Computed values

Task: estimate the PBE result for a free-standing 2D crystal of HfSSe [P3m1] (thickness 1 layer).
Answer: EA 4.96 eV

Q: What does LDA give for the (11-20) face of ordered Hg0.5Zn0.5S0.5Se0.5 [R3m] (6.2 Å thick layer)?
A: The EA is 4.08 eV.

Q: What does PBEsol+D3(BJ) give for a free-standing 2D crystal of InSbSTe2 [R3m] (thickness of 2 layers) (remark: doubtful)?
A: The EA is 5.26 eV.

Q: What does HSE06@PBE give for the (110) face of SnS2 (tin sulfide) [I-42d] (13.6 Å thick layer)?
A: The EA is 4.66 eV.
As measured, SnS2 (P-3m1) has an electron affinity of 4.16 eV (single crystal, 300 K, slight surface contamination, possible band bending, XPS and IPES).

Q: What does HSE06 give for a free-standing 2D crystal of As2Se3 [P21/c] (thickness of 2 layers)?
A: The EA is 3.77 eV.

Q: What does LDA give for the (11-20) face of ordered Sc0.5Al0.5N [P-6m2] (7.0 Å thick layer)?
A: The EA is 2.57 eV.

Q: What does PBE give for a free-standing 2D crystal of BN [Fmm2] (thickness of 2 layers)?
A: The EA is 1.61 eV.
In the lab, BN (cubic, F-43m) shows an electron affinity of -0.3 eV.

Q: What does vdW-DF-cx give for a free-standing 2D crystal of ordered W0.5Mo0.5SSe [Pm] (thickness of 3 layers) (remark: doubtful)?
A: The EA is 5.72 eV.

Task: estimate the PBEsol result for a slab model of the (11-20) surface of ordered In0.5Ga0.5N (approximately 8 Å thick, indexed in the unit cell of the ordered structure).
Answer: EA 4.40 eV

Q: What does r²SCAN give for the (11-20) surface of KO3Br [R3m] (15.1 Å film)?
A: The EA is 2.13 eV.

Q: What does PBEsol give for the (11-20) surface of SnSi3 [P3m1] (8.0 Å film, hydrogen-capped)?
A: The EA is 3.30 eV.

Q: What does PBE+rVV10L give for a free-standing 2D crystal of 3R-ZrCl2 (thickness of 5 layers) (remark: doubtful)?
A: The EA is 3.15 eV.

Q: What does HSE06@PBE give for a free-standing 2D crystal of CdI2-type MgI2 [P-3m1] (thickness of 3 layers)?
A: The EA is 2.41 eV.

Q: What does PBEsol+D3(BJ) give for the (110) surface of rock-salt CsCl [Fm-3m] (9.8 Å film)?
A: The EA is 1.18 eV.

Q: What does PBE give for the (11-20) face of ordered In0.5Al0.5As0.5Sb0.5 [R3m] (4.4 Å thick layer)?
A: The EA is 3.69 eV.

Task: estimate the vdW-DF2 result for the (010) face of ordered Sn0.5Ge0.5S [Cm] (7.9 Å thick layer).
Answer: EA 3.86 eV

Q: What does LDA give for a free-standing 2D crystal of PbSn2O3 (lead tin oxide) [P21/m] (thickness 1 layer)?
A: The EA is 2.61 eV.

Q: What does LDA give for a free-standing 2D crystal of BP [P63/mmc] (thickness of 2 layers)?
A: The EA is 5.08 eV.

Q: What does HSE06@PBE give for the (010) face of monoclinic HfO2 [P21/c] (5.2 Å thick layer)?
A: The EA is 1.63 eV.
Experimentally, HfO2 (phase not stated) has an electron affinity of 2.7 eV.

Task: estimate the PBEsol result for the (001) face of tetragonal BaO2 [I4/mmm] (13.7 Å thick layer).
Answer: EA 2.30 eV

Task: estimate the r²SCAN result for the (11-20) face of ordered ZnS0.75Se0.25 [P3m1] (9.6 Å thick layer).
Answer: EA 3.32 eV

Q: What does HSE06@PBE give for the (10-11) face of ilmenite-type LiNbO3 (4.3 Å thick layer)?
A: The EA is 3.26 eV.
Experimentally, LiNbO3 (R3c) has an electron affinity of 1.5 eV.

Task: estimate the revPBE+D3(BJ) result for the (11-20) face of ordered In0.8Ga0.2As0.4Sb0.6 [R3m] (4.5 Å thick layer).
Answer: EA 3.65 eV

Q: What does HSE06@PBE give for the (10-10) face of GaN (gallium nitride) (8.4 Å thick layer)?
A: The EA is 3.86 eV.
Experiment gives the (10-10) surface of GaN (P63mc) an electron affinity of 4.06 eV ((10-10) face, scanning tunnelling spectroscopy in vacuum).